r²SCAN+D3(BJ) predicts that AuGaSSe in No. 8 has an average volume per atom of 22.3 Å³/atom.
PET-OMat-S (machine-learned potential) predicts that ordered MnS₀.₅Se₀.₅ in No. 12 (+0.8% uniaxial strain parallel to [001]) has an average volume per atom of 17.7 Å³/atom.
Stillinger-Weber (force field) gives Zn2SSe in P3m1 (at 1 GPa) an average volume per atom of 21.2 Å³/atom.
SevenNet-l3i5+D3(BJ) (machine-learned potential) gives N₁₁Na₃V₆ in No. 100 an average volume per atom of 13.4 Å³/atom.
MACE-MPA-0 (machine-learned potential) gives ScTaO₄ (scandium tantalate) in No. 30 (+0.8% uniaxial strain parallel to [001]) an average volume per atom of 12.0 Å³/atom.
Experimentally, AsNaSe2 (Pc) has a volume of 25.47 Å³/atom (100 K, diffraction). GGA-PBE gives AsNaSe₂ in No. 166 an average volume per atom of 23.9 Å³/atom.
PET-MAD-S 1.6+D3(BJ) (machine-learned potential) gives InN₆Sc₅ in No. 12 an average volume per atom of 11.4 Å³/atom.
r²SCAN gives Ga₂InP₃ in No. 21 an average volume per atom of 22.0 Å³/atom.
Measurements on Cs (Im-3m) find a volume of 111.66 Å³/atom (78 K, diffraction). GGA-PBE predicts that cesium-I has an average volume per atom of 117.0 Å³/atom.
As measured, WSe2 (P63/mmc) has a volume of 20.26 Å³/atom (diffraction). GFN1-xTB (tight binding) gives 2H-tungsten diselenide an average volume per atom of 18.9 Å³/atom.
PET-OMat-S (machine-learned potential) predicts that LiN₃Si₂ in No. 36 has an average volume per atom of 9.9 Å³/atom.
MACE-MPA-0+D3(BJ) (machine-learned potential) predicts that Al₂BaO₆Zr in No. 155 has an average volume per atom of 11.0 Å³/atom.
GGA-PBE gives CoNi₄Si₁₀ in No. 139 (+1% equibiaxial strain in (001)) an average volume per atom of 13.3 Å³/atom.
Measurements on unstrained ZnAl2Se4 (I-4) find a volume of 23.58 Å³/atom (diffraction). r²SCAN predicts that ZnAl₂Se₄ (zinc aluminum selenide) in No. 82 (-1% uniaxial strain parallel to [001]) has an average volume per atom of 24.1 Å³/atom.
GGA-PBEsol predicts that Mn₅Ni₂Pt₃ in No. 123 has an average volume per atom of 13.4 Å³/atom.
PET-OMat-S (machine-learned potential) predicts that AlGa₂N₃ in No. 156 has an average volume per atom of 11.4 Å³/atom.
When unstrained CoSi2 (Fm-3m) is measured, the volume is 12.87 Å³/atom (diffraction). GFN1-xTB (tight binding) predicts that fluorite-type cobalt disilicide (-0.75% equibiaxial strain in (001)) has an average volume per atom of 13.6 Å³/atom.
PET-OMat-S (machine-learned potential) predicts that AgFeP in No. 189 has an average volume per atom of 15.0 Å³/atom.
GGA-PBEsol gives Cd₂Mg₃S₃Se₂ in No. 160 an average volume per atom of 24.8 Å³/atom.
GGA-PBE predicts that AuInSe in No. 67 has an average volume per atom of 34.7 Å³/atom.
MACE-MPA-0 (machine-learned potential) predicts that CaO₄RuSr in No. 107 has an average volume per atom of 13.4 Å³/atom.
Measurements on HfO2 (P21/c) find a volume of 11.53 Å³/atom (diffraction). PBE+rVV10L predicts that monoclinic hafnium oxide has an average volume per atom of 11.6 Å³/atom.
PET-OMAD-S (machine-learned potential) predicts that HMoTi in No. 8 (-3% uniaxial strain parallel to [001]) has an average volume per atom of 11.0 Å³/atom.
When SnO (P4/nmm) is measured, the volume is 17.46 Å³/atom (diffraction). r²SCAN+rVV10 gives α-tin monoxide an average volume per atom of 17.2 Å³/atom.